Calculated properties

crystal & symmetry & system & functional & mean atomic volume [A^3/atom] & measured \\
\hline
HfSn3O8 & Immm & - & PET-OMat-S (machine-learned potential) & 12.7 & - \\
tetragonal TiCaO3 & I4/mcm, tetragonal & uniaxial [100] strain of +0.75% & PET-MAD-S 1.6 (machine-learned potential) & 11.2 & unstrained TiCaO3 (I4/mcm): volume 11.76 Å³/atom (298 K, diffraction) \\
Ge2N2O & Cmc21, orthorhombic & - & MACE-MPA-0+D3(BJ) (machine-learned potential) & 13.8 & volume 13.68 Å³/atom (diffraction) \\
ScCuSTe & Pmm2 & -3% uniaxial strain along [001] & PET-OMat-S (machine-learned potential) & 21.8 & - \\